{"compound": "Li3N", "space_group": "Pm-3m", "method": "DFT-LDA", "VRH Poisson's ratio": 0.261, "aggregate compressional wave velocity VP [km/s]": 8.856, "shear sound speed (polycrystalline) [km/s]": 5.037, "θD^el [K]": 690.9, "experimental value": "Li3N (alpha, hexagonal, P6/mmm): Debye temperature 670 K (single crystal, calorimetric, heat-pulse relaxation calorimetry)"}
{"compound": "CsVCl6", "space_group": "F-43m", "method": "r2SCAN meta-GGA", "VRH Poisson's ratio": 0.342, "aggregate compressional wave velocity VP [km/s]": 1.978, "shear sound speed (polycrystalline) [km/s]": 0.970, "θD^el [K]": 101.2}
{"compound": "Cr6InP", "space_group": "Pm-3", "system": "on the lattice of Cr6AlP", "method": "r2SCAN meta-GGA", "VRH Poisson's ratio": 0.302, "aggregate compressional wave velocity VP [km/s]": 7.647, "shear sound speed (polycrystalline) [km/s]": 4.076, "θD^el [K]": 603.5}
{"compound": "Zr3Ge", "space_group": "Pm-3n", "system": "at the lattice parameters of Nb3Ge", "method": "DFT (PBEsol)", "VRH Poisson's ratio": 0.356, "aggregate compressional wave velocity VP [km/s]": 6.043, "shear sound speed (polycrystalline) [km/s]": 2.854, "θD^el [K]": 374.9}